formula & symmetry & system & functional & remark & result & observed \\
\hline
Ca$_2$MoFeSi$_2$ (calcium molybdenum iron silicide) & P$\bar{4}$m2, #115 & at 6 GPa & DFT (PBEsol) & - & length of lattice vector a 3.849 angstrom; lattice constant c 7.314 angstrom; crystal density 4.415 g/cm3; avg. NN distance r$_{NN}$ 2.608 angstrom; d$_{min}$(Ca–first shell) 2.897 angstrom; largest Ca–ligand distance in the first coordination shell 3.178 angstrom & - \\
trigonal elemental selenium & - & - & PET-OMat-S (machine-learned potential) & - & cell volume per atom 29.8 A^3/atom & volume 26.10 Å³/atom (diffraction) \\
K$_5$NaSe$_3$ (potassium sodium selenide) & P$\bar{6}$2m, #189 & constrained to the K$_5$AgSe$_3$ lattice & PBE+D3 & - & calculated E$_g$ (direct) 1.191 eV & - \\
Mg$_2$SeTe$_3$Zn$_2$ & Pmm2, #25 & strained +1.8% in shear between [001] and [010] & PET-MAD-S 1.6 (machine-learned potential) & without LO-TO splitting & ω$_{max}$(Γ) 287 cm-1 & - \\
Al$_4$GaP$_2$Sb$_3$ & R3m, #160 & -0.75% isotropic strain within the (10$\bar{1}$0) plane & DFT (PBEsol) & - & lattice constant c 50.63 angstrom; crystal density 3.992 g/cm3; avg. NN distance r$_{NN}$ 2.487 angstrom; d$_{min}$(P–first shell) 2.364 angstrom; largest P–ligand distance in the first coordination shell 2.490 angstrom; (10$\bar{1}$0) out-of-plane strain 0.521 % & - \\
BST 50/50 & Cm, #8 & -1.5% uniaxial deformation along [010] & DFT (PBEsol) & - & cell volume per atom 12.2 A^3/atom & - \\
GeO$_2$Zn & Cmc2$_1$, #36 & - & rev-vdW-DF2 & - & length of lattice vector a 4.299 angstrom; unit cell dimension b 4.757 angstrom; lattice constant c 9.316 angstrom; crystal density 5.927 g/cm3; avg. NN distance r$_{NN}$ 1.910 angstrom; d$_{min}$(Ge–first shell) 1.858 angstrom & - \\
Ruddlesden-Popper Ba$_2$O$_4$Zr & - & - & DFT-LDA & doubtful: it includes the strain energy of another functional's geometry & E$_{form}$ -3.60 eV per atom & - \\